DFT results

According to r2SCAN+rVV10, GaMn2B6 in R-3m (fixed Al2GaB6 cell) has a magnetization M of 0.78 Bohr magnetons per atom.

At the HSE06 hybrid DFT level, FeEu2H6 in Fm-3m ((001) biaxial strain, ε_∥ = +1%, ε_⊥ = 0) shows a magnetization M of 1.56 Bohr magnetons per atom.

At the WC level, ZnAuNd2Si2 in P-6m2 shows a magnetization M of 1.23 Bohr magnetons per atom.

At the GGA-PBEsol level, Ir5Fe in Cmmm (uniaxial strain ∥ [100]: +1.2%) shows a magnetization M of 0.00 Bohr magnetons per atom.

According to GGA-PBEsol, ordered FeSn0.5Ge0.5 in Fm-3m (fixed Fe2AlGe cell) has a magnetization M of 0.00 Bohr magnetons per atom.

According to v2-sregTM, Al4FeMn3 in P4/mmm ((110) biaxial strain, ε_∥ = +3%, ε_⊥ = 0) has a magnetization M of 0.90 Bohr magnetons per atom.

At the DD-RSH-CAM level, NiMg3O4 in Pm-3m shows a magnetization M of 0.00 Bohr magnetons per atom.

At the r2SCAN+rVV10 level, VBrCl in P3m1 (remark: not the ground state) shows a magnetization M of 1.00 Bohr magnetons per atom.

According to SOGGA, VMgO3 in Cmcm has a magnetization M of 0.20 Bohr magnetons per atom.

At the GGA-PBEsol level, Ni2GeO4 in Fd-3m (at 8 GPa) shows a magnetization M of 0.57 Bohr magnetons per atom.

According to GGA-PBEsol, CoBa3N2O in P4/mmm has a magnetization M of 0.14 Bohr magnetons per atom.

At the WC level, CuKCs2F6 double perovskite (biaxial ε_∥ = -0.8%, (111) plane) shows a magnetization M of 0.20 Bohr magnetons per atom.

According to rSCAN, Heusler AlFe2Ti has a magnetization M of 0.24 Bohr magnetons per atom. As measured, AlFe2Ti (phase not stated) has a saturation moment per atom of 0.0275 μB (4.2 K).

At the HSE03 level, Heusler GaCo2Fe (biaxial ε_∥ = +1.6%, (001) plane) shows a magnetization M of 1.54 Bohr magnetons per atom. Measurements on unstrained GaCo2Fe (Fm-3m) find a saturation moment per atom of 1.292 μB.

At the GGA-PBEsol level, CsCl-type cobalt monosilicide (uniaxial [001] strain of +1%, laterally clamped) shows a magnetization M of 0.25 Bohr magnetons per atom.

According to vdW-DF-C09, MnPt5 in Cmmm has a magnetization M of 0.75 Bohr magnetons per atom.

At the AM05+SOC level, L12 Co3Ti in Pm-3m shows a magnetization M of 0.67 Bohr magnetons per atom.

At the GGA-PBEsol level, In2MoNaF6 in Fm-3m shows a magnetization M of 0.30 Bohr magnetons per atom.

According to SOGGA, In2Sc3ErN6 in P3m1 (remark: doubtful: the cell isn't fully relaxed) has a magnetization M of 0.25 Bohr magnetons per atom.

According to GGA-PBEsol, elpasolite cesium sodium iron chloride (+1.5% shear, axes [001] and [110]) has a magnetization M of 0.50 Bohr magnetons per atom.

At the r2SCAN meta-GGA level, CoMn in Pm-3m shows a magnetization M of 2.02 Bohr magnetons per atom.

At the r2SCAN meta-GGA level, CuScHf in P4/nmm (fixed HfTiCu cell) (remark: doubtful: two programs disagree under PBEsol) shows a magnetization M of 0.24 Bohr magnetons per atom.

At the optB86b-vdW level, V3Al in Pm-3n (+1.5% uniaxial strain along [110]) shows a magnetization M of 0.00 Bohr magnetons per atom.

At the revTPSS level, AlCo2FeC in P4/mmm ((100) biaxial strain, ε_∥ = +2%, ε_⊥ = 0) shows a magnetization M of 0.31 Bohr magnetons per atom.

According to HSE06 hybrid DFT, CrO in P42/mmc (remark: not the ground state) has a magnetization M of 2.00 Bohr magnetons per atom.

At the BLYP level, Ir2CoNi in C2/m shows a magnetization M of 0.62 Bohr magnetons per atom.

At the optB88-vdW level, Mn5Si in Cmmm shows a magnetization M of 0.50 Bohr magnetons per atom.

At the HSE12s level, RhMn2B2 in Cmmm (+4.5% shear, axes [010] and [001]) shows a magnetization M of 1.72 Bohr magnetons per atom.

At the r2SCAN meta-GGA level, AlB2-type chromium diboride in P6/mmm shows a magnetization M of 0.67 Bohr magnetons per atom.

At the r2SCAN+D3(BJ) level, VSe2 in R3m shows a magnetization M of 0.33 Bohr magnetons per atom.

According to vdW-DF-C09, Mn2MgSe2Te in Imm2 (remark: not the ground state) has a magnetization M of 1.67 Bohr magnetons per atom.

At the MS1 level, VPd3 in Pm-3m shows a magnetization M of 0.34 Bohr magnetons per atom.